{"compound": "GeBi2Te4", "space_group": "R3m", "method": "r2SCAN+rVV10", "theoretical minimum direct band gap [eV]": 0.491, "measured": "GeBi2Te4 (R-3m): band gap 0.18 eV"}
{"compound": "monoclinic WMoSi₄", "space_group": "C2/m", "method": "DFT (PBEsol)", "cell length a [angstrom]": 8.450, "cell parameter along the b axis [angstrom]": 3.198, "lattice constant c [angstrom]": 6.396, "density ρ [g/cm3]": 8.139, "average nearest-neighbor distance [angstrom]": 2.591, "cell angle beta (conventional cell) [degrees]": 112.2}
{"compound": "orthorhombic Y₂Sc₂InGa₂N₇", "space_group": "Imm2", "method": "PET-OMat-S (machine-learned potential)", "remark": "doubtful: the cell and its end members may not have kept one structure", "energy relative to the composition-weighted average of Y₂Sc₂In₃N₇ and Y₂Sc₂Ga₃N₇ in their Imm2 forms [meV atom⁻¹]": 3.374}
{"compound": "hcp copper", "system": "neutral boron interstitial (Bᵢ), 36-site supercell", "method": "DFT (PBEsol)", "density of electronic states g(E) within roughly 0.4 eV on either side of the Fermi level [states/eV per atom]": 0.316}
{"compound": "α-tellurium dioxide", "method": "HSE06@PBE", "theoretical minimum direct band gap [eV]": 4.175, "measured": "smallest direct gap 3.79 eV (alpha-TeO2 (paratellurite), powder, diffuse reflectance spectroscopy)"}
{"compound": "YSc2InN4", "space_group": "I4/mmm", "system": "(100) surface, 9.3 Å film", "method": "DFT-LDA", "remark": "doubtful: it includes the strain energy of another functional's geometry", "surface energy γ [J/m²]": 1.21}
{"compound": "orthorhombic Ta₂AsP", "space_group": "Imm2", "system": "niobium incorporated on the tantalum sublattice (Nb_{Ta}) (next to 2 As and 4 P), 10% Nb substitution", "method": "DFT (PBEsol)", "cell length a [angstrom]": 3.355, "cell parameter along the b axis [angstrom]": 3.388, "lattice constant c [angstrom]": 11.45, "⟨d_NN⟩ (dopant site, 6-fold coordination) [angstrom]": 2.562, "change in cell volume per atom [%]": 0.043}
{"compound": "trigonal Te", "space_group": "P3121", "system": "(0001) surface, 10.0 Å film", "method": "HSE06 hybrid DFT", "work function Φ [eV]": 4.46, "measured": "Te (P3121): work function 4.7 eV (contact potential)"}
{"compound": "orthorhombic SrIrO₃", "space_group": "Cmcm", "method": "DFT (PBE)", "formation energy per atom [eV/atom]": -1.63}
{"compound": "MgCd3Se2Te2", "space_group": "P3m1", "system": "(11-20) surface, 11.3 Å film", "method": "DFT (PBEsol)", "valence band maximum below the vacuum level [eV]": 5.50}
{"compound": "InGaNAs", "space_group": "P3m1", "system": "(11-20) surface, 7.6 Å film", "method": "MACE-MPA-0 (machine-learned potential)", "surface energy γ [J/m²]": 0.44}
{"compound": "Hf3TiS8", "space_group": "P2/m", "system": "sheet, 1 layer", "method": "r2SCAN+D3(BJ)", "valence band maximum below the vacuum level [eV]": 6.55}
{"compound": "monoclinic Zr₂CoP", "space_group": "P2₁/m", "system": "(010) facet, 5.5 Å slab", "method": "CHGNet 0.3.0 (machine-learned potential)", "surface energy γ [J/m²]": 1.33}
{"compound": "tetragonal lead monoxide", "system": "nanosheet, 1-layer-thick film", "method": "PBE0@PBE", "CBM depth below vacuum [eV]": 1.48}
{"compound": "CsKBr2", "space_group": "R-3m", "system": "(11-20) surface, 5.0 Å film", "method": "SCAN", "valence band maximum below the vacuum level [eV]": 5.95}
{"compound": "hexagonal In₃Sr", "space_group": "P6₃/mmc", "system": "(0001) facet, 10.0 Å slab", "method": "PBE+D3(BJ)", "remark": "doubtful", "density of electronic states g(E) within roughly 0.2 eV on either side of the Fermi level [states/eV per atom]": 0.541}
{"compound": "CdHg2Te3", "system": "(010) film, about 14 Å thick ({110} on the underlying cubic axes), with Se for the outermost Te", "method": "r2SCAN meta-GGA", "CBM depth below vacuum [eV]": 4.76}
{"compound": "rhombohedral CdHgAsI", "space_group": "R3m", "system": "neutral iodine-site vacancy (V_{I}), 28-site supercell", "method": "WC", "theoretical largest spacing between adjacent energy levels near the Fermi level [eV]": 0.274, "theoretical HOMO-LUMO energy gap ΔE_HL [eV]": 0.000}
{"compound": "carbon", "system": "substitutional silicon impurity (Si_{C}) in a sheet, 5.56% Si substitution", "method": "HSE06 hybrid DFT", "remark": "doubtful: the k-mesh, or the interpolation on it, may be too coarse", "theoretical largest spacing between adjacent energy levels near the Fermi level [eV]": 0.204, "theoretical HOMO-LUMO energy gap ΔE_HL [eV]": 0.204}
{"compound": "SnSiC2", "space_group": "Cm", "method": "DFT (PBEsol)", "density ρ [g/cm3]": 5.528, "average nearest-neighbor distance [angstrom]": 1.953, "cell length a [angstrom]": 5.735, "cell parameter along the b axis [angstrom]": 9.916, "lattice constant c [angstrom]": 5.414, "cell angle beta (conventional cell) [degrees]": 90.03}
{"compound": "rhombohedral cadmium(II) chloride", "space_group": "R3̄m", "method": "DFT-LDA", "theoretical bandgap energy [eV]": 3.10, "measured": "band gap 6.4 eV (single crystal, near-normal-incidence reflectance)"}
{"compound": "cubic Li₃Mg₅", "space_group": "Im3̄m", "method": "PET-MAD-S 1.6 (machine-learned potential)", "Hill-averaged shear modulus G_H [GPa]": 16.45, "VRH Young's modulus [GPa]": 41.63, "C11 [GPa]": 36.28, "C12 [GPa]": 26.23, "C44 [GPa]": 34.33, "highest phonon frequency at q = 0 for the cell used in the calculation [1/cm]": 323.8}
{"compound": "orthorhombic WMoN₂", "space_group": "Imm2", "system": "(100) facet, 4.3 Å slab", "method": "r2SCAN+rVV10", "density of electronic states g(E) within roughly 0.2 eV on either side of the Fermi level [states/eV per atom]": 0.660}
{"compound": "rhombohedral Sr₂LaFeO₆", "space_group": "R3̄", "system": "barium incorporated on the strontium sublattice (Ba_{Sr}), on 1 of 6 sublattice sites", "method": "DFT-LDA", "total spin magnetic moment of the cell [μ_B]": 9, "largest local spin magnetic moment μ_spin [μ_B]": 2.407}
{"compound": "tetragonal K₂TaNbO₆", "space_group": "P4mm", "system": "neutral oxygen-site vacancy (V_{O}) (next to 1 Nb), supercell size: 30 atoms, reference: pure elements", "method": "SevenNet-l3i5 (machine-learned potential)", "formation enthalpy [eV]": 5.25}
{"compound": "trigonal Mo₄SSe₇", "space_group": "P3m1", "system": "aluminum incorporated on the molybdenum sublattice (Al_{Mo}) (site 2 of 4), on 1 of 12 sublattice sites", "method": "rev-vdW-DF2", "theoretical HOMO-LUMO energy gap ΔE_HL [eV]": 0.000}
{"compound": "B1 rubidium bromide", "system": "neutral bromine-site vacancy (V_{Br}), supercell size: 32 atoms, chemical potential limit: Br-rich", "method": "r2SCAN meta-GGA", "remark": "doubtful", "formation enthalpy [eV]": 4.46}
{"compound": "2H-vanadium disulfide", "system": "nanosheet, 1-layer-thick film", "method": "DFT-LDA", "work function Φ [eV]": 6.12}
{"compound": "tetragonal HfZr₂N₃", "space_group": "I4/mmm", "system": "(001) facet, 13.7 Å slab", "method": "rev-vdW-DF2", "work function Φ [eV]": 2.33}
{"compound": "cubic TiV₃Co₈Sn₄", "space_group": "Pm3̄m", "method": "MACE-MPA-0 (machine-learned potential)", "mean atomic volume [Å3/atom]": 13.6}
{"compound": "tetragonal HfTaC₂", "space_group": "P4/mmm", "system": "fluorine incorporated on the carbon sublattice (F_{C}) (next to 2 Hf and 4 Ta), on 1 of 16 sublattice sites", "method": "AM05", "density of electronic states g(E) within roughly 0.4 eV on either side of the Fermi level [states/eV per atom]": 0.285}
{"compound": "orthorhombic WMoTe₄", "space_group": "Pmn2₁", "system": "nanosheet, 2 monolayers", "method": "r2SCAN+rVV10", "work function Φ [eV]": 4.69}